Simulation summary

Q: What does optB86b-vdW give for CsBi4Te6 (C2/m)?
A: The atomic volume is 37 Å³ per atom.
When it is measured, the volume is 36.49 Å³/atom (293 K, diffraction).